Simulation summary

ZnNaCs2F6 (space group #225), biaxial ε∥ = -0.5%, (111) plane by r2SCAN meta-GGA → computed VBM–CBM gap 0.00 eV
Ni2Ru6Sc3Mg (space group #160) by SOGGA11 → computed VBM–CBM gap 0.00 eV
DyCd3 (space group #139), +1.2% uniaxial deformation along [110] by DFT (PBEsol) → computed VBM–CBM gap 0.00 eV
L12 TiAl3 (space group Pm-3m), -0.75% biaxial strain in the (001) plane by HSE06 hybrid DFT → computed VBM–CBM gap 0.00 eV; vs measured: unstrained TiAl3 (phase not stated): band gap = 0 eV (metallic, no gap)
HgCd3S3Se (space group #123) by HSE06 hybrid DFT → computed VBM–CBM gap 0.00 eV
RbNbO3 (space group R3m) by MN15 → computed VBM–CBM gap 5.76 eV
CuSiO3 (space group #51), biaxial ε∥ = -0.8%, (001) plane by PBE0 (remark: not the ground state) → computed VBM–CBM gap 4.51 eV; vs measured: unstrained CuSiO3 (dehydrated dioptase, R-3): band gap = 3.52 eV (powder, 300 K, UV-VIS reflectance)
Li2CdGeTe4 (space group I-42m) by GAM → computed VBM–CBM gap 0.72 eV
MoCr4Al (space group F-43m), +0.75% uniaxial strain along [110] by DFT-LDA → computed VBM–CBM gap 0.00 eV
In2B4N5P (space group #156) by SCAN → computed VBM–CBM gap 0.00 eV
CuPrO3 (space group #167), +2.25% shear, axes [11-20] and [0001] by DFT (PBEsol) → computed VBM–CBM gap 0.00 eV
C8H6O4S2W (space group #2), at 1 GPa by HSE06+D3 → computed VBM–CBM gap 2.49 eV